Simulation summary

According to DFT-HSE06, hexagonal YOF (P63/mmc, No. 194) has an E_form of -3.85 eV/atom. As measured, YOF (R-3m) has a formation enthalpy of -1235 kJ/mol (powder, 298 K, oxide melt drop solution calorimetry).
At the PET-OMAD-S (machine-learned potential) level, orthorhombic Al4Si2SeS (Aem2, No. 39) shows a K0 of 62 GPa.
According to TASK, tetragonal UAs2 (P4/nmm, No. 129) has an average DOS within approximately ±0.2 eV of the Fermi level of 1.090 states/eV per atom, a spin polarization P close to the Fermi level of 78.80 % and a largest local magnetic moment (spin contribution) of 1.798 Bohr magnetons. Experiment gives it an ordered moment of 1.6 μB (tetragonal, for U, neutron diffraction).
According to DFT-PBEsol, rhombohedral KNbO3 (remark: without LO-TO splitting) has a maximum zone-center phonon frequency (no LO-TO splitting) of 568 cm^-1. Measurements on it find a highest zone-centre phonon of 600 cm⁻¹ (A1(TO) frequency).
According to rSCAN, orthorhombic YCu3Al2 (Cmmm, No. 65) has an average DOS within approximately ±0.2 eV of the Fermi level of 0.378 states/eV per atom.
According to EV93, tetragonal Na2H4ScO4Cl (P4/nmm, No. 129) has a theoretical band gap of 5.35 eV.
At the optB88-vdW level, rhombohedral Pt2SSeTe2 (R3m, No. 160) (remark: doubtful: it includes the strain energy of another functional's geometry) shows an E_form of 0.03 eV/atom.
According to DFT-PBEsol, tetragonal ZrNbW4Cr2N4 (I4mm, No. 107) (-1.2% [001] uniaxial strain) has an average DOS within approximately ±0.4 eV of the Fermi level of 0.354 states/eV per atom, a strain energy per atom of 2.834 meV atom⁻¹ and a uniaxial stress σ (positive in tension) of -6.217 GPa.
At the r²SCAN+rVV10 level, rhombohedral Mo2SnGe (R3m, No. 160) (remark: doubtful: it includes the strain energy of another functional's geometry) shows an E_form of 0.31 eV/atom.
According to PBEsol+DMFT, trigonal NbMo3Se7Te (P3m1, No. 156) (-1% equibiaxial strain in (0001)) has a largest lasting magnetic moment of any d shell in the paramagnetic regime of 0.228 Bohr magnetons, a maximum instantaneous local moment of a d shell of 1.765 Bohr magnetons and a m*/m_band of 1.133.
According to DFT-r2SCAN, MgHgMn2Te4 (R3m) (remark: not the ground state) has a me* of 0.09 m_e.
At the DFT-PBEsol level, HfAu4 (I4/mmm) shows an E_form of -0.38 eV/atom.
At the rev-vdW-DF2 level, trigonal Ga2B4N5P (P3m1, No. 156) shows a theoretical density of 3.400 g/cm3, a mean nearest-neighbour distance of 1.740 Å, a lattice parameter a of 2.570 Å, a c lattice constant of 24.22 Å and an average distance from the Ga site to its first coordination shell of 2.462 Å.
At the DFT-PBEsol level, tetragonal RuPt4Zn (P4/mmm, No. 123) shows a theoretical density of 18.24 g/cm3, a mean nearest-neighbour distance of 2.664 Å, a lattice parameter a of 2.753 Å, a c lattice constant of 11.37 Å and a mean bond length between the Ru site and its 12 nearest neighbours of 2.705 Å.
According to SCAN, trigonal TiVCrN3 (P3m1, No. 156) has an average DOS within approximately ±0.2 eV of the Fermi level of 0.434 states/eV per atom, a spin polarization P close to the Fermi level of 30.73 % and a largest local magnetic moment (spin contribution) of 2.699 Bohr magnetons.
At the DFT-HSE06 level, orthorhombic HfIrPd (Cmcm, No. 63) shows a minimum optical phonon frequency ω_min at the Γ point (imaginary modes negative) of 28.08 cm^-1.